r2SCAN+U run on BaMnO2 (space group P3121) finished: volume = 18 Å³ per atom
r2SCAN+rVV10 run on α-AlO2H finished: volume = 7 Å³ per atom [observed: volume 7.38 Å³/atom (diffraction)]
r²SCAN run on Rh3Sn (space group I4/mmm), no spin finished: volume = 15 Å³ per atom
r²SCAN run on Bi4Rh3Li3 (space group Fm-3m, no. 225) finished: volume = 32 Å³ per atom
r²SCAN run on ScWC2 (space group I41/amd) finished: volume = 11 Å³ per atom
HSE06 run on AgRa2O3 (space group Immm, no. 71) finished: volume = 19 Å³ per atom
r2SCAN+rVV10 run on V2CCl2 (space group P-3m1, no. 164) finished: volume = 15 Å³ per atom
r²SCAN run on CrCs2O3 (space group Cmcm, no. 63) finished: volume = 19 Å³ per atom
r²SCAN run on CoYN2 (space group I-42d, no. 122) finished: volume = 12 Å³ per atom
r²SCAN run on K2AuAs (space group C2/c) finished: volume = 33 Å³ per atom
r2SCAN+U run on CoNaCsO3 (space group Cmcm, no. 63) finished: volume = 15 Å³ per atom
r²SCAN run on PdCs2Sb2 (space group I4/m, no. 87) finished: volume = 46 Å³ per atom
r²SCAN run on LiV2Cl6 (space group P-31c) finished: volume = 20 Å³ per atom
r²SCAN run on FeO(OH) (space group R3m) finished: volume = 9 Å³ per atom [observed: FeO(OH) (Cmc21): volume 9.31 Å³/atom (diffraction)]
r²SCAN run on Ir3MgLaSi (space group P-6m2, no. 187) finished: volume = 18 Å³ per atom
r²SCAN run on MoCrMnO6 (space group P4_2nm, no. 102) finished: volume = 10 Å³ per atom